Calculated properties

According to B3LYP, RbY(TeO3)2 [Pnma] (based on the r2SCAN crystal structure) has a calculated Eg^dir of 4.72 eV. According to SCAN, SrBi2Nb2O9 [Cmc21] has an E_form of -2.45 eV per atom. As measured, La3LuSe6 (Pnnm) has a band gap of 1.26 eV (powder, diffuse reflectance). According to r2SCAN0, La3LuSe6 [Pnnm] has a calculated Eg^dir of 1.95 eV. At the revPBE level, C15 NbCo2 shows a magnetic moment per atom of 0.21 Bohr magnetons per atom.